{"formula": "K₂Ag₃InTe₄", "sg": "P4₂/nnm", "xc": "HSEsol", "volume [Å³/atom]": 30.1}
{"formula": "diiron trioxide", "sg": "P3̄1c", "xc": "r²SCAN", "volume [Å³/atom]": 10.5, "expt.": "Fe2O3 (R-3c): volume = 10.06 Å³/atom (diffraction)"}
{"formula": "Cs3Pb3Bi", "sg": "P21/m", "xc": "r²SCAN", "volume [Å³/atom]": 52.0}
{"formula": "ZrMnCoIr", "sg": "F4̄3m", "xc": "r²SCAN", "volume [Å³/atom]": 15.4}
{"formula": "Ca₃Fe₂O₆", "sg": "I4/mmm", "xc": "PBE", "volume [Å³/atom]": 12.5}
{"formula": "Fe₃Ga₂Ge₃", "sg": "P4̄n2", "xc": "LDA", "volume [Å³/atom]": 12.7}
{"formula": "Fe3Cr3O8", "sg": "Pmma", "xc": "r2SCAN+U", "volume [Å³/atom]": 10.7}
{"formula": "Pt₃Zn₃Sn₄", "sg": "Im3̄m", "xc": "r²SCAN", "volume [Å³/atom]": 19.8}